First-principles data

Calculations on ordered Ba0.5Sr0.5TiO3 (Amm2) with MACE-MPA-0 (machine-learned potential) yield a volume per atom of 12.9 Å3/atom.

Calculations on In4PAs2Sb (R3m) (+1% biaxial strain in the (0001) plane) with r²SCAN+D4 yield a volume per atom of 29.5 Å3/atom.

Calculations on FeNiP2I2 (Pm) (at 6 GPa) with PBEsol yield a volume per atom of 17.3 Å3/atom.

With rVV10, we obtain for Sn2PtS3Se3 (Cm) a volume per atom of 23.7 Å3/atom.

Calculations on CrP (P63/mmc) with LDA yield a volume per atom of 11.6 Å3/atom. When CrP (Pnma) is measured, the volume is 12.47 Å³/atom (diffraction).

With PET-OMAD-S (machine-learned potential), we obtain for ordered Sr0.5Ba0.5PbS3 (I-42m) (P = 1 GPa) a volume per atom of 27.3 Å3/atom.

Calculations on ordered LaTa0.5Nb0.5O4 (C2) (ε_biax = -1.5% in the (100) plane) with r²SCAN yield a volume per atom of 13.6 Å3/atom.

Calculations on CaMgO2 (Fd-3m) with SevenNet-0 (machine-learned potential) yield a volume per atom of 11.9 Å3/atom.

With revPBE+D3(BJ), we obtain for Si2N2O (Cmc21) (ε_biax = +1% in the (001) plane) a volume per atom of 11.8 Å3/atom. Measurements on unstrained Si2N2O (Cmc21) find a volume of 11.82 Å³/atom (diffraction).

Calculations on Ta2WCrN2 (P4mm) with PET-OMat-S (machine-learned potential) yield a volume per atom of 11.9 Å3/atom.

With PBE, we obtain for MnPtCo2 (P4mm) a volume per atom of 12.7 Å3/atom.

With optB88-vdW, we obtain for β1-NiZn ([110] axis strained uniaxially by -0.5%) a volume per atom of 12.1 Å3/atom. When unstrained NiZn (P4/mmm) is measured, the volume is 12.19 Å³/atom (diffraction).